First-principles data

Within PBEsol, BaPbTe₂ (R3̄m) (remark: without LO-TO splitting) is found to have a top zone-centre optical mode of 103 cm^-1.
L21 CrCo₂Al (+2% biaxial (001) strain at constant perpendicular cell length) was studied in HSE06 (remark: doubtful; without LO-TO splitting), where its top zone-centre optical mode equals 344 cm^-1.
kotulskite (PdTe) (P6₃/mmc) (ε_[0001] = -1.5%, uniaxial) was studied in PBEsol (remark: without LO-TO splitting), where its top zone-centre optical mode equals 201 cm^-1.
Mo4PdSi5 (P4/mmm) was studied in PET-MAD-S 1.6 (machine-learned potential) (remark: without LO-TO splitting), where its top zone-centre optical mode equals 304 cm^-1.
Sc₃PdAl₃Si₂ (P6̄2m) was studied in PBEsol (remark: without LO-TO splitting), where its top zone-centre optical mode equals 372 cm^-1.
Sn4Se5 (I4/m) was studied in r2SCAN (remark: without LO-TO splitting), where its top zone-centre optical mode equals 144 cm^-1.
Within MACE-MPA-0 (machine-learned potential), Pt3Cd (Pm-3m) (on the lattice of Pt3In) (remark: without LO-TO splitting) is found to have a top zone-centre optical mode of 165 cm^-1.
Within MACE-MPA-0+D3(BJ) (machine-learned potential), Ca₄ZnO₅ (I4) (remark: without LO-TO splitting) is found to have a top zone-centre optical mode of 441 cm^-1.
Hf₃CO₂ (Immm) was studied in PBEsol (remark: without LO-TO splitting), where its top zone-centre optical mode equals 701 cm^-1.
CoPd₂Ni (P4/mmm) was studied in r2SCAN (remark: doubtful: it relaxed to a cell whose proportions differ from the given one's by over 8%; without LO-TO splitting), where its top zone-centre optical mode equals 248 cm^-1.
Within PET-OMAD-S (machine-learned potential), Ba₂ZrGeO₆ (Fm3̄m) (remark: without LO-TO splitting) is found to have a top zone-centre optical mode of 735 cm^-1.
Within r2SCAN, ordered In₀.₆Ga₀.₄P₀.₆As₀.₄ (Imm2) (+1% biaxial strain parallel to (001)) (remark: without LO-TO splitting) is found to have a top zone-centre optical mode of 339 cm^-1.
NbRh₂Pd (P4/mmm) was studied in HSE06 (remark: without LO-TO splitting), where its top zone-centre optical mode equals 226 cm^-1.
anatase TiO2 (I41/amd) (+0.8% uniaxial strain along [001]) was studied in r2SCAN (remark: without LO-TO splitting), where its top zone-centre optical mode equals 634 cm^-1. In the lab, unstrained TiO2 (anatase, I41/amd) shows a highest zone-centre phonon of 639 cm⁻¹ (powder, Raman).
TaN (P6̄2m) (under 8 GPa) was studied in r2SCAN (remark: without LO-TO splitting), where its top zone-centre optical mode equals 726 cm^-1.
Pt₈NiPd (P4/m) was studied in CHGNet 0.3.0 (machine-learned potential) (remark: without LO-TO splitting), where its top zone-centre optical mode equals 153 cm^-1.
Within PBEsol, hR24-WB₃ (remark: without LO-TO splitting) is found to have a top zone-centre optical mode of 982 cm^-1.
Within PET-MAD-S 1.6 (machine-learned potential), Ca2PdNiZn (Imm2) (remark: without LO-TO splitting) is found to have a top zone-centre optical mode of 211 cm^-1.
L12 AuPd3 (Pm-3m) was studied in HSE06 (remark: without LO-TO splitting), where its top zone-centre optical mode equals 200 cm^-1.
Within PET-OMAD-S (machine-learned potential), ordered Cd₀.₂₅Zn₀.₇₅Se (R3m) (+2.4% biaxial (112̄0) strain at constant perpendicular cell length) (remark: without LO-TO splitting) is found to have a top zone-centre optical mode of 217 cm^-1.
Within rev-vdW-DF2, Cu3N (Pm-3m) (remark: without LO-TO splitting) is found to have a top zone-centre optical mode of 626 cm^-1. In the lab, Cu3N (cubic anti-ReO3, Pm-3m) shows a highest zone-centre phonon of 629.1 cm⁻¹ (film, FTIR reflectivity and transmissivity).
Mg₃Hf₃NiPd₅ (Cmm2) (under 8 GPa) was studied in PBEsol (remark: without LO-TO splitting), where its top zone-centre optical mode equals 307 cm^-1.
Mo₃SnS₇Te (P3m1) (ε_[11̄00] = +1%, uniaxial) was studied in r2SCAN+D3(BJ) (remark: without LO-TO splitting), where its top zone-centre optical mode equals 446 cm^-1.
PbSe2 (I4/mcm) (at 1 GPa) was studied in PBEsol (remark: without LO-TO splitting), where its top zone-centre optical mode equals 262 cm^-1.
Pb4GeSn3 (Amm2) (-2.4% biaxial strain in the (010) plane) was studied in r2SCAN (remark: without LO-TO splitting), where its top zone-centre optical mode equals 193 cm^-1.
CuFeI₄ (I4̄) was studied in PBEsol (remark: not the ground state; without LO-TO splitting), where its top zone-centre optical mode equals 228 cm^-1.
Within HSE06, TiRu₂AgAl₂ (Cmmm) (remark: without LO-TO splitting) is found to have a top zone-centre optical mode of 339 cm^-1.
Within PBEsol, CsC2O2 (C2/m) (+2.4% uniaxial strain along [010]) (remark: without LO-TO splitting) is found to have a top zone-centre optical mode of 1773 cm^-1.
Within PBEsol, BaMgHg₂Al₂ (P3̄m1) (remark: without LO-TO splitting) is found to have a top zone-centre optical mode of 252 cm^-1.
Tl2WO4 (I-42m) was studied in PBEsol (remark: without LO-TO splitting), where its top zone-centre optical mode equals 907 cm^-1.
Within rVV10, LaH₂Br (R3̄m) (under 6 GPa) (remark: without LO-TO splitting) is found to have a top zone-centre optical mode of 1187 cm^-1.
ordered Hf₀.₈Zr₀.₂S₁.₈Te₀.₂ (P3m1) was studied in HSE06+D3(BJ) (remark: without LO-TO splitting), where its top zone-centre optical mode equals 367 cm^-1.